First-principles data

Compound  Symmetry  System  Theory  Remark  Result  observed
Cs4PtPd  R-3m  -  PET-OMat-S (machine-learned potential)  -  shear modulus (Hill average) 2.61 GPa; Young's modulus (Hill average) 7.03 GPa; elastic constant C11 10.88 GPa; elastic constant C12 5.16 GPa; elastic constant C13 6.81 GPa; elastic constant C33 10.16 GPa  -
C15 Laves phase BaPd2  Fd-3m  -  PBEsol  -  shear modulus (Hill average) 31.66 GPa; Young's modulus (Hill average) 85.04 GPa; elastic constant C11 118.7 GPa; elastic constant C12 75.96 GPa; elastic constant C44 41.25 GPa; Poisson's ratio (Hill average) 0.343  -
PbSi4C3Ge2  I-4m2  -  MACE-MPA-0 (machine-learned potential)  doubtful: it relaxed to a cell whose proportions differ from the given one's by over 8%  shear modulus (Hill average) 38.32 GPa; Young's modulus (Hill average) 103.0 GPa; elastic constant C11 158.7 GPa; elastic constant C12 60.49 GPa; elastic constant C13 99.08 GPa; elastic constant C33 173.0 GPa  -
chalcopyrite copper gallium diselenide  -  -  WC  -  shear modulus (Hill average) 25.20 GPa; Young's modulus (Hill average) 67.07 GPa; elastic constant C11 86.70 GPa; elastic constant C12 55.61 GPa; elastic constant C13 55.47 GPa  -
GeSn2N4  Pm  -  SevenNet-0 (machine-learned potential)  -  shear modulus (Hill average) 36.99 GPa; Young's modulus (Hill average) 98.10 GPa; Poisson's ratio (Hill average) 0.326; Vickers hardness (empirical estimate) 5.586 GPa; longitudinal speed of sound in a polycrystal 5.093 km/s; transverse speed of sound in a polycrystal 2.588 km/s  -
Fe3Zn  Pm-3m  on the lattice of Fe3Ag  PET-OMat-S (machine-learned potential)  -  shear modulus (Hill average) 35.46 GPa; Young's modulus (Hill average) 97.68 GPa; elastic constant C11 147.8 GPa; elastic constant C12 125.2 GPa; elastic constant C44 72.45 GPa; Poisson's ratio (Hill average) 0.377  -
2H graphite (carbon)  -  -  GFN1-xTB (tight binding)  -  shear modulus (Hill average) 110.4 GPa; Young's modulus (Hill average) 275.2 GPa; energy relative to the diamond structure 212.6 meV/atom; Poisson's ratio (Hill average) 0.246  shear modulus = 9.7 GPa (graphite, polycrystal, 298 K, isotropic graphite, extrapolated to zero porosity), Young's modulus = 1000 GPa (graphite, single crystal, whisker, tensile along whisker axis), Poisson's ratio = 0.31 (graphite, polycrystal, 298 K, isotropic graphite, extrapolated to zero porosity)
RbBi2  Fd-3m  -  PET-OMAD-S (machine-learned potential)  -  shear modulus (Hill average) 12.35 GPa; Young's modulus (Hill average) 32.63 GPa; elastic constant C11 45.85 GPa; elastic constant C12 22.59 GPa; elastic constant C44 12.86 GPa; Poisson's ratio (Hill average) 0.321  -
aluminum  -  -  EAM (force field)  -  shear modulus (Hill average) 25.66 GPa; Young's modulus (Hill average) 69.09 GPa; elastic constant C11 104.6 GPa; elastic constant C12 59.97 GPa; elastic constant C44 28.17 GPa; Poisson's ratio (Hill average) 0.346  shear modulus = 26 GPa (typical value), Young's modulus = 70 GPa (thin rod), C11 = 106.75 GPa (single crystal, 298 K), C12 = 61.3 GPa (cubic, single crystal, 298 K), C44 = 28 GPa (fcc), Poisson's ratio = 0.34
Ti2VTa2C5  R-3m  -  PET-OMAD-S (machine-learned potential)  -  shear modulus (Hill average) 172.1 GPa; Young's modulus (Hill average) 426.8 GPa; elastic constant C11 496.4 GPa; elastic constant C12 149.0 GPa; elastic constant C13 177.5 GPa; elastic constant C33 459.1 GPa  -
InGaAlAs3  P3m1  -  r²SCAN  -  shear modulus (Hill average) 38.76 GPa; Young's modulus (Hill average) 97.47 GPa; elastic constant C11 123.6 GPa; elastic constant C12 40.54 GPa; elastic constant C13 34.01 GPa  -
LiGaTe2  R3m  -  PBE  doubtful  shear modulus (Hill average) 8.48 GPa; Young's modulus (Hill average) 22.81 GPa; elastic constant C11 42.45 GPa; elastic constant C12 28.37 GPa; elastic constant C13 12.31 GPa; elastic constant C33 34.57 GPa  -
YIn7N8  Cmmm  -  SevenNet-0 (machine-learned potential)  -  shear modulus (Hill average) 64.10 GPa; Young's modulus (Hill average) 168.9 GPa  -
Sn2Ge7Pb3  P3m1  -  MACE-MPA-0 (machine-learned potential)  -  shear modulus (Hill average) 13.37 GPa; Young's modulus (Hill average) 36.31 GPa; elastic constant C11 65.88 GPa; elastic constant C12 34.48 GPa; elastic constant C13 31.34 GPa; elastic constant C33 58.56 GPa  -
magnesium tin nitride  P3m1  -  PW91  -  shear modulus (Hill average) 54.14 GPa; Young's modulus (Hill average) 139.4 GPa; elastic constant C11 189.3 GPa; elastic constant C12 82.41 GPa; elastic constant C13 61.99 GPa; elastic constant C33 190.9 GPa  -
Co4HfTiSi4  Cmmm  -  PET-OMat-S (machine-learned potential)  -  shear modulus (Hill average) 88.16 GPa; Young's modulus (Hill average) 227.3 GPa; Poisson's ratio (Hill average) 0.289; longitudinal speed of sound in a polycrystal 6.394 km/s; transverse speed of sound in a polycrystal 3.483 km/s; elastic Debye temperature 490.4 K  -